DFT results

compound & symmetry & case & theory & remark & result & experiment \\
\hline
orthorhombic silicon carbide (SiC) & Imm2 & under 2 GPa & PBEsol on HSE06 bands + SOC & doubtful & isotropically averaged hole mobility (T = 300 K) 790.5 cm² V⁻¹ s⁻¹ & SiC (6-layer polytype, P63mc) at ambient pressure: hole mobility = 90 cm²/(V s) (300 K, handbook's upper value for pure samples) \\
hexagonal MnCo$_{5}$ & P$\bar{6}$2m & - & DFT-HSE06 & doubtful: it relaxed to a cell whose proportions differ from the given one's by over 8% & formation energy per atom -0.03 eV atom⁻¹ & - \\
orthorhombic FeMn$_{3}$B$_{2}$ & Fmm2 & - & optB88-vdW & - & DOS near E$_{F}$ (about ±0.2 eV) 0.998 states/eV per atom & - \\
tetragonal Zn$_{2}$SbBr & I$\bar{4}$2d & - & DFT-PBEsol & - & cell volume per atom 27.7 A^3/atom & - \\